* hexagonal CoSnZr in #189: DFT-r2SCAN mean atomic volume 17.6 Å³ per atom; vs experiment: volume 17.48 Å³/atom (diffraction)
* monoclinic As<sub>3</sub>Ge<sub>2</sub>PZn<sub>2</sub> in #5: DFT-r2SCAN mean atomic volume 21.8 Å³ per atom
* rhombohedral La<sub>7</sub>Nb<sub>3</sub>O<sub>30</sub>W<sub>4</sub> in #146: DFT-HSE06 mean atomic volume 13.2 Å³ per atom
* NaSmTe2 in R-3m: DFT-r2SCAN mean atomic volume 32.8 Å³ per atom
* monoclinic Cl<sub>4</sub>N<sub>3</sub>Sb in #14: r2SCAN+rVV10 mean atomic volume 22.5 Å³ per atom
* cubic AsGaNi<sub>6</sub> in #225: DFT-r2SCAN mean atomic volume 11.1 Å³ per atom
* Pb4SnTe5 in R-3m: r2SCAN+rVV10 mean atomic volume 33.7 Å³ per atom
* Cu2MgSiSe2S2 in C2: r2SCANh mean atomic volume 20.2 Å³ per atom
* TiCuIn in Cmcm: DFT-r2SCAN mean atomic volume 16.4 Å³ per atom
* Sm3TiSb5 in P63/mcm: DFT-r2SCAN mean atomic volume 26.2 Å³ per atom; vs experiment: volume 25.49 Å³/atom (295 K, diffraction)
* tetragonal Fe<sub>2</sub>GdSi<sub>2</sub> in #139: DFT-r2SCAN mean atomic volume 15.8 Å³ per atom
* rhombohedral CsO<sub>3</sub>Sb in #148: r2SCAN+rVV10 mean atomic volume 18.5 Å³ per atom
* K3Cu3P2 in R-3m: r2SCAN+rVV10 mean atomic volume 22.6 Å³ per atom; vs experiment: volume 23.53 Å³/atom (diffraction)
* tetragonal Ag<sub>4</sub>Sc in #87: DFT-r2SCAN mean atomic volume 17.8 Å³ per atom; vs experiment: volume 17.58 Å³/atom (diffraction)
* rhombohedral Bi<sub>8</sub>S<sub>3</sub> in #166: r2SCAN+rVV10 mean atomic volume 30.8 Å³ per atom
* 14H-CSi: DFT-r2SCAN mean atomic volume 10.3 Å³ per atom; vs experiment: volume 10.35 Å³/atom (diffraction)
* monoclinic O<sub>3</sub>Rb in #4: r2SCAN+rVV10 mean atomic volume 16.9 Å³ per atom
* monoclinic MnI<sub>2</sub>·2H<sub>2</sub>O in #12: DFT-r2SCAN mean atomic volume 18.1 Å³ per atom
* orthorhombic CdClHgP in #51: r2SCAN+rVV10 mean atomic volume 27.4 Å³ per atom
* orthorhombic Ag<sub>3</sub>PSe<sub>4</sub> in #31: r2SCAN+rVV10 mean atomic volume 23.8 Å³ per atom
* MoTeSe in P-3m1: rev-vdW-DF2 mean atomic volume 22.9 Å³ per atom
* orthorhombic O<sub>3</sub>RbV in #57: DFT-HSE06 mean atomic volume 17.9 Å³ per atom; vs experiment: volume 17.18 Å³/atom (diffraction)
* Zr3C2N in P-3m1: DFT-r2SCAN mean atomic volume 12.8 Å³ per atom
* CaNb4O6 in P4/mmm: DFT-r2SCAN mean atomic volume 12.6 Å³ per atom